MgSiPAs in R3m, under biaxial strain of +1.5% in the (0001) plane / PET-MAD-S 1.6 (machine-learned potential) / atomic volume 23.1 A^3/atom
Sn$_4$S$_5$Se$_3$ in R3m, -2.25% axial strain in the [1$\bar{1}$00] direction / PET-OMAD-S (machine-learned potential) / atomic volume 23.8 A^3/atom
CaIn$_2$ in P6$_3$/mmc / DFT (PBE) / near-Fermi-level density of states (DOS, window half-width ≈ 0.4 eV) 0.208 states/eV per atom
SnGeO$_4$ in Cmmm / PET-MAD-S 1.6 (machine-learned potential) / lowest zone-center optical phonon frequency (negative if imaginary) 136.1 cm-1
LaHf$_2$TaO$_8$ in I$\bar{4}$ / SCAN / computed minimum direct band gap 4.408 eV
NbS$_2$, nanosheet / r2SCAN meta-GGA / near-Fermi-level density of states (DOS, window half-width ≈ 0.2 eV) 0.889 states/eV per atom / average in-plane Young's modulus of the sheet 93.19 N/m
PbCaSb$_4$O$_{12}$ in P$\bar{3}$1m / HSE06@PBE / computed bandgap 3.73 eV
K$_2$PtH$_4$ in I4/mmm, -1.6% axial strain in the [100] direction / DFT (PBEsol) / computed minimum direct band gap 2.622 eV
LuCo3P2 in P6/mmm, on the lattice of HfCo3P2 / DFT (PBE) / nearest-neighbor distance averaged over all atoms 2.348 Å / mean bond length between the Lu site and its 18 nearest neighbours 2.978 Å
NbVO$_5$ in Cm / DFT (PBEsol) / static k value 44.5
W$_3$MoS$_8$ in Pmm2, under biaxial strain of -1% in the (010) plane / HSE06@PBE / computed minimum direct band gap 1.881 eV; vs observed: Mo0.25W0.75S2 (alloy, P63/mmc): optical gap 1.9 eV (1 layer, reflectance contrast at room temperature)
Pt$_2$MnGa in Fm$\bar{3}$m, at the lattice parameters of Co$_2$MnGa / r2SCAN meta-GGA / total magnetic moment per atom 1.00 μ_B/atom